First-principles data

tetragonal O₂Zr was studied in HSE06, where its theoretical E_gap equals 5.68 eV. When it is measured, the band gap is 5.8 eV (tetragonal).

Within r²SCAN, antifluorite Li₂S (+2.4% biaxial strain in the (110) plane) is found to have a ΔE vs. the undeformed cell of 4.835 meV/atom and a half-trace of the in-plane stress tensor (compression negative) of 2.163 GPa.

As₄In₅N [Cm, No. 8] was studied in PBE, where its average N-site bond length (4 nearest neighbors) equals 2.288 Å.

BiCuLi₂ [Fm3̄m, No. 225] (at 16 GPa) was studied in LDA, where its electronic density of states near the Fermi level (within about 0.2 eV) equals 0.274 states/eV per atom and its Fermi-surface average of v_F equals 8.277 10⁵ m/s.

Ge3SiO8 [Immm] was studied in LDA, where its cell volume per atom equals 8.8 A^3/atom.

GeS₇Sb₃Sc [P3m1, No. 156] (-1% uniaxial strain along [0001]) was studied in HSE06, where its theoretical E_gap equals 0.98 eV.

Within MACE-MPA-0 (machine-learned potential), ordered HgS₀.₅Se₀.₅ [P4̄m2, No. 115] (remark: without LO-TO splitting) is found to have a highest Γ-point phonon frequency of 202 cm⁻¹.

Within LDA, In₂N₅Sc₂Y [Imm2, No. 44] (-2% biaxial strain in the (001) plane) is found to have a hole effective mass (harmonic mean over directions) of 0.349 mₑ, a ΔE vs. the undeformed cell of 12.96 meV/atom and a half-trace of the in-plane stress tensor (compression negative) of -8.799 GPa.

cubic K₃Sb (at 1.5 GPa) was studied in HSEsol (remark: doubtful: the step to a band edge, which was taken from another method's bands, may not hold here), where its theoretical E_gap equals 1.88 eV. Experimentally, K3Sb (cubic, Fm-3m) has a band gap of 1.4 eV (p-type).

Cr3Si-type SiTa₃ (-1.5% uniaxial strain along [110]) was studied in PBE, where its electronic density of states near the Fermi level (within about 0.2 eV) equals 1.061 states/eV per atom, its ΔE vs. the undeformed cell equals 2.233 meV/atom and its uniaxial tensile stress (negative in compression) equals -2.946 GPa.

HgPb₆Se₈Zn [P2/m, No. 10] (-1.2% biaxial strain in the (001) plane) was studied in MACE-MPA-0 (machine-learned potential), where its ΔE vs. the undeformed cell equals 1.066 meV/atom and its half-trace of the in-plane stress tensor (compression negative) equals -0.470 GPa.

Within PBE, SSiZr [P4/nmm, No. 129] (-0.8% uniaxial strain along [100]) is found to have a cell volume per atom of 17.1 A^3/atom. In the lab, unstrained SSiZr (P4/nmm) shows a volume of 16.95 Å³/atom (diffraction).

Within PET-OMat-S (machine-learned potential), IrRuSi₄ [R3̄m, No. 166] is found to have an elastic stiffness constant C44 of 41.62 GPa, a Hill-averaged Poisson ratio of 0.376, a polycrystalline longitudinal elastic wave velocity v_l of 5.717 km/s, a v_t (polycrystal) of 2.549 km/s and an elastic Debye temperature θ_D of 343.1 K.

AsSb [R3m, No. 160] was studied in PBEsol, where its electronic density of states near the Fermi level (within about 0.2 eV) equals 0.074 states/eV per atom.

GaInN₃Sc [I4mm, No. 107] was studied in PBE, where its cell volume per atom equals 12.1 A^3/atom.

Ba3SrNb2O9 [P-3m1] was studied in PBE (remark: doubtful), where its hole effective mass (harmonic mean over directions) equals 1.753 mₑ.